Simulation summary

PBE predicts that LiSrP (#62) has a volume of 21.8 Å³/atom.
HSE06+D3 gives Mg₅ZnBi₃Sb (#156) a volume of 25.0 Å³/atom.
Experimentally, K2O (Fm-3m) has a volume of 22.22 Å³/atom (diffraction). HSE06 predicts that potassium monoxide (K₂O) (#139) has a volume of 45.7 Å³/atom.
HSE06 gives KLuO2 (R-3m) a volume of 15.4 Å³/atom.
r2SCAN predicts that YScAl4 (F-43m) has a volume of 19.1 Å³/atom.
r2SCAN+rVV10 gives CsYMgTe₂Se (#63) a volume of 34.4 Å³/atom.
Experiment gives Ca2Co2O5 (Pbcm) a volume of 11.94 Å³/atom (100 K, diffraction). r2SCAN predicts that Ca₂Co₂O₅ (#46) has a volume of 11.8 Å³/atom.
r2SCAN+rVV10 predicts that ThI2Cl2 (I41md) has a volume of 33.7 Å³/atom.
r2SCAN gives Ca₂SnN₂ (#64) a volume of 17.1 Å³/atom.
r2SCAN+rVV10 predicts that AgZrCl₇ (#12) has a volume of 25.9 Å³/atom.
r2SCAN predicts that MnCoB₂ (#11) has a volume of 8.0 Å³/atom.
r2SCAN+rVV10 gives TaOIBr (#12) a volume of 24.5 Å³/atom.
r2SCAN+rVV10 predicts that Mn2PtAl2 (C2/m) has a volume of 14.1 Å³/atom.
PBE predicts that TlPd₂Se₃ (#164) has a volume of 24.6 Å³/atom.
r2SCAN+rVV10 gives AgSbI₄ (#10) a volume of 36.5 Å³/atom.
r2SCAN+U gives Ca₃CoTc₄O₁₂ (#6) a volume of 11.3 Å³/atom.